Calculated properties

With HSE12s, we obtain for AgGaSe2O8 [#12] (+3.6% axial strain along [001] at fixed cross-section) a calculated band gap of 3.93 eV.
With rVV10, we obtain for C8H5NiS5 [#4] (at a pressure of 1.5 GPa) an average volume per atom of 12.8 Å³/atom. Experiment gives C8H5NiS5 (P21) at ambient pressure a volume of 14.36 Å³/atom (293 K, diffraction).
Calculations on AlB2-type chromium diboride (under biaxial strain of -1% in the (0001) plane) with DFT-LDA yield a net magnetization of 0.13 μ_B/atom.
Calculations on BaCdNH [#186] with HSE06+BSE yield a median optical transition energy E_med of 4.275 eV.
Calculations on TaTi5Pt2 [#115] (same cell size and shape as TaTi5Fe2) with HSE06 hybrid DFT yield a bulk modulus of 244 GPa.
Calculations on kesterite-type CZSiS with r²SCAN+D3(BJ) yield an average volume per atom of 17.6 Å³/atom. As measured, Cu2ZnSiS4 (Pmn21) has a volume of 18.26 Å³/atom (296 K, diffraction).
With DFT-LDA, we obtain for Y2TiPd6 [#191] (remark: doubtful: it includes the strain energy of another functional's geometry) a formation enthalpy of -0.49 eV atom⁻¹.
With r²SCAN+D3(BJ), we obtain for GaSb3S3Te3 [#6] (under uniaxial strain of -0.5% in the [010] direction) an optical reflectance for 589 nm light of 53.84 %, a 589 nm refractive index of 4.631, an optical constant k at λ = 589 nm of 2.902, a 193 nm refractive index of 1.194 and an optical constant k at λ = 193 nm of 1.712.
Calculations on Sn2GePb [#122] (+1.5% axial strain along [001] at fixed cross-section) with DFT (PBEsol) yield a D(E) averaged from about 0.2 eV below to about 0.2 eV above E_F of 0.117 states/eV per atom, an energy difference ΔE with respect to the unstrained lattice of 1.182 meV/atom and a longitudinal stress in uniaxial tension (+) or compression (−) of 0.897 GPa.
With HSE06 hybrid DFT, we obtain for Ba4TiRuO8 [#65] (under uniaxial strain of -1% in the [010] direction) a largest local magnetic moment (spin contribution) of 1.475 μ_B.
Calculations on Ca2HgO3 [#164] with r2SCAN meta-GGA yield a formation enthalpy of -2.26 eV atom⁻¹.
With r2SCAN meta-GGA, we obtain for Pb2Sn2STe3 [#47] an average volume per atom of 31.8 Å³/atom.
With GW (G₀W₀@PBE), we obtain for calcium wolframate [#88] (under uniaxial strain of -3% in the [001] direction) a calculated band gap of 5.98 eV.
With AM05, we obtain for Ca2AgBiSe4 [#10] (remark: doubtful) an effective mass of electrons of 0.21 mₑ.
Calculations on Al4BAs4Sb [#160] with DFT (PBEsol) yield a calculated band gap of 0.00 eV.
Calculations on V5Ru2Fe [#139] (under uniaxial strain of +2% in the [001] direction) with MACE-MPA-0 (machine-learned potential) yield an energy difference ΔE with respect to the unstrained lattice of 4.013 meV/atom and a longitudinal stress in uniaxial tension (+) or compression (−) of 4.889 GPa.
Calculations on CoAuSn6 [#148] with rSCAN yield a D(E) averaged from about 0.2 eV below to about 0.2 eV above E_F of 0.506 states/eV per atom.
Calculations on CHN [I4mm] with DSH yield a calculated band gap of 11.13 eV.
Calculations on AuAlSe2 [#166] with rev-vdW-DF2 (remark: without LO-TO splitting) yield a highest optical phonon frequency at Γ of 367 cm^-1.
Calculations on SiTe [Cmc21] (+1.5% uniaxial strain along [001]) with rev-vdW-DF2 yield an average volume per atom of 28.8 Å³/atom.
With r2SCAN meta-GGA, we obtain for GeSnSTe [#10] an average distance from the Ge site to its 6 nearest neighbors of 2.952 angstrom.
Calculations on ScGeTaO6 [#102] with DFT (PBEsol) yield a single-crystal elastic constant C13 of 143.3 GPa, a single-crystal elastic constant C33 of 466.9 GPa, a single-crystal elastic constant C44 of 99.36 GPa, a Hill-averaged Poisson ratio of 0.287, a polycrystalline longitudinal sound velocity of 7.351 km/s and a transverse elastic wave velocity in the polycrystal of 4.018 km/s.
Calculations on Mg2SeS [#115] (under uniaxial strain of -1% in the [100] direction) with HSE06 hybrid DFT yield a calculated band gap of 3.80 eV.
With SevenNet-l3i5 (machine-learned potential), we obtain for Sr2AsF [#166] a wavenumber of the lowest-lying optical phonon at the Brillouin zone centre (negative if imaginary) of -121.7 cm^-1.